Calculated properties

DFT-PBE predicts that the (110) surface of zinc-blende ZnSe in F-43m (10.1 Å film) has a conduction band minimum below the vacuum level of 3.96 eV. When the (110) surface of ZnSe (F-43m) is measured, the electron affinity is 4.12 eV ((110) face, photoemission ionisation energy minus band gap).
rev-vdW-DF2 gives a sheet of Mo2S3Te in Cm (1 layer) (remark: doubtful) a conduction band minimum below the vacuum level of 4.65 eV.
PBE+D3 predicts that a sheet of InGaSSe in R3m (3 layers) (remark: doubtful) has a conduction band minimum below the vacuum level of 3.92 eV.
DFT-PBEsol predicts that the (010) surface of LiBO2 in P21/c (4.4 Å film) has a conduction band minimum below the vacuum level of 2.12 eV.
HSE06@PBE predicts that Pb₅S₄Se (100) in C2/m (6.2 Å slab) (remark: doubtful: the step to a band edge, which was taken from another method's bands, may not hold here) has a conduction band minimum below the vacuum level of 3.83 eV.
PBE+D3(BJ) predicts that the (10-10) surface of wurtzite MgTe in P63mc (8.0 Å film) has a conduction band minimum below the vacuum level of 3.34 eV.
HSE06+D4 predicts that Hg₄ZnS₅ (11-20) in R3m (4.2 Å slab) has a conduction band minimum below the vacuum level of 4.03 eV.
HSE06@PBE predicts that a two-dimensional crystal of WSSe in P-3m1 (2-layer) has a conduction band minimum below the vacuum level of 3.09 eV.
SCAN gives wurtzite BeO (11-20) in P6₃mc (13.5 Å slab) a conduction band minimum below the vacuum level of 0.91 eV. In the lab, BeO (P63mc) shows an electron affinity of 1.5 eV.
DFT (LDA) predicts that a sheet of Ga3Te2Se in Cm (1 layer) (remark: doubtful) has a conduction band minimum below the vacuum level of 3.96 eV.
PBE+D3(BJ) predicts that a two-dimensional crystal of MoSTe in R3m (1-layer-thick film) (remark: doubtful) has a conduction band minimum below the vacuum level of 3.28 eV.
DFT (LDA) gives the (001) surface of NaBH4 in P42/nmc (11.6 Å film) a conduction band minimum below the vacuum level of 0.95 eV.
DFT (LDA) predicts that a sheet of GaTe in R3m (4 layers) (remark: doubtful) has a conduction band minimum below the vacuum level of 4.53 eV.
DFT-PBEsol gives Al₂AsN (010) in Cm (5.4 Å slab) a conduction band minimum below the vacuum level of 3.69 eV.
r²SCAN+rVV10 predicts that a two-dimensional crystal of SnGeSb₄Se₈ in C2/m (2-layer) has a conduction band minimum below the vacuum level of 4.94 eV.
DFT-PBEsol gives GaTaC₂ (11-20) in R3m (3.4 Å slab) a conduction band minimum below the vacuum level of 3.42 eV.
DFT-PBE gives a (010) film of TiSnO4 (about 10 Å thick ({110} on the underlying tetragonal axes)) a conduction band minimum below the vacuum level of 5.62 eV.
rSCAN predicts that PbCl2-type BaI₂ (001) (21.7 Å slab) has a conduction band minimum below the vacuum level of 2.23 eV.
PBE+D3(BJ) gives the (11-20) surface of wurtzite InN in P63mc (5.4 Å film) a conduction band minimum below the vacuum level of 4.83 eV. As measured, InN (P63mc) has an electron affinity of 5.8 eV (approximate).
HSE06+D3(BJ) predicts that the (10-11) surface of ilmenite-type NaNbO3 in R-3 (13.4 Å film) has a conduction band minimum below the vacuum level of 2.27 eV.
DFT-PBEsol predicts that PbCdTe₂ (11-20) in R-3m (4.4 Å slab) has a conduction band minimum below the vacuum level of 3.93 eV.
DFT-PBE gives a two-dimensional crystal of W₃S₅Te (remark: doubtful) a conduction band minimum below the vacuum level of 3.30 eV.
HSEsol predicts that InTe (101) in I4/mcm (10.8 Å slab) has a conduction band minimum below the vacuum level of 4.26 eV.
DFT (LDA) gives NaLaO₂ (11-20) in R-3m (7.2 Å slab) a conduction band minimum below the vacuum level of 1.51 eV.